Simulation summary

With r2SCAN+D3(BJ), we obtain for ZrP2O6F2 (P-3m1) (remark: doubtful) a c of 5.807 Å.
Calculations on SrAuSb (P-6m2) (+1.6% uniaxial strain along [11-20]) with r2SCAN yield a c of 13.25 Å, a crystallographic density D_x of 7.883 g/cm^3, an average nearest-neighbour interatomic distance of 2.968 Å, a shortest Au–neighbor distance in the first coordination shell of 2.724 Å, a distance from gold to the furthest atom in its first coordination sphere of 2.738 Å and an average transverse strain of -0.450 %.
Calculations on ZrNi2P2 (I4/mmm) (+0.5% biaxial strain in the (100) plane) with r2SCAN yield a c of 9.505 Å, a crystallographic density D_x of 6.925 g/cm^3, an average nearest-neighbour interatomic distance of 2.349 Å, a shortest Ni–neighbor distance in the first coordination shell of 2.225 Å, a distance from nickel to the furthest atom in its first coordination sphere of 2.235 Å and a perpendicular strain ε_⊥ along the (100) normal of -0.381 %.
In experiments on unstrained Ni3Sn (Mg3Cd type (D0_19), low-temperature form, P63/mmc), a = 5.286, c = 4.242 Å. With r2SCAN, we obtain for hexagonal Ni3Sn (+2.4% uniaxial strain along [1-100]) a c of 4.182 Å, a crystallographic density D_x of 9.666 g/cm^3, an average nearest-neighbour interatomic distance of 2.534 Å, a shortest Sn–neighbor distance in the first coordination shell of 2.605 Å, a distance from tin to the furthest atom in its first coordination sphere of 2.668 Å and an average transverse strain of -0.670 %.
With r2SCAN, we obtain for Ba2AuIn3 (Cm) (at 8 GPa) (remark: doubtful: two programs disagree under PBEsol) a c of 8.253 Å.
Calculations on MoMnFeAl (P4mm) (+1.2% biaxial strain in the (100) plane) with r2SCAN yield a c of 5.846 Å, a crystallographic density D_x of 7.685 g/cm^3, an average nearest-neighbour interatomic distance of 2.515 Å, a shortest Al–neighbor distance in the first coordination shell of 2.542 Å, a distance from aluminum to the furthest atom in its first coordination sphere of 2.969 Å and a perpendicular strain ε_⊥ along the (100) normal of -0.790 %.
With r2SCAN+D3(BJ), we obtain for AlAsSiSe (P3m1) (remark: doubtful: two programs disagree under rev-vdW-DF2) a c of 7.998 Å.
Measurements on unstrained SiS2 (I-42d) find a = 5.42, c = 8.718 Å (X-ray diffraction). Measurements on unstrained SiS2 (orthorhombic, Ibam) find a density of 2.02 g/cm³. Calculations on tetragonal silicon(IV) sulfide (+1% uniaxial strain along [100]) with r2SCAN yield a c of 8.631 Å, a crystallographic density D_x of 2.276 g/cm^3, an average nearest-neighbour interatomic distance of 2.136 Å, a shortest Si–neighbor distance in the first coordination shell of 2.136 Å, a distance from silicon to the furthest atom in its first coordination sphere of 2.137 Å and an average transverse strain of -0.165 %.
With r2SCAN, we obtain for Cu2InGaTe4 (I-4) (+1.5% biaxial strain in the (110) plane) a c of 12.45 Å, a crystallographic density D_x of 5.806 g/cm^3, an average nearest-neighbour interatomic distance of 2.631 Å, a shortest Cu–neighbor distance in the first coordination shell of 2.588 Å, a distance from copper to the furthest atom in its first coordination sphere of 2.618 Å and a perpendicular strain ε_⊥ along the (110) normal of -1.006 %.
With HSE06, we obtain for KIF2 (P63/mmc) (+3% biaxial strain in the (10-10) plane) a c of 12.99 Å, a crystallographic density D_x of 3.067 g/cm^3, an average nearest-neighbour interatomic distance of 2.272 Å, a shortest K–neighbor distance in the first coordination shell of 2.755 Å, a distance from potassium to the furthest atom in its first coordination sphere of 2.825 Å and a perpendicular strain ε_⊥ along the (10-10) normal of -2.605 %.
Calculations on CaZrBi2 (R-3m) (-1.2% uniaxial strain along [1-100]) with r2SCAN yield a c of 22.50 Å, a crystallographic density D_x of 7.629 g/cm^3, an average nearest-neighbour interatomic distance of 3.057 Å, a shortest Bi–neighbor distance in the first coordination shell of 3.009 Å, a distance from bismuth to the furthest atom in its first coordination sphere of 3.204 Å and an average transverse strain of 0.372 %.
Calculations on Ga2NP (R3m) (-1% uniaxial strain along [1-100]) with PBEsol yield a c of 17.51 Å, a crystallographic density D_x of 4.947 g/cm^3, an average nearest-neighbour interatomic distance of 2.059 Å, a shortest P–neighbor distance in the first coordination shell of 2.250 Å, a distance from phosphorus to the furthest atom in its first coordination sphere of 2.346 Å and an average transverse strain of 0.278 %.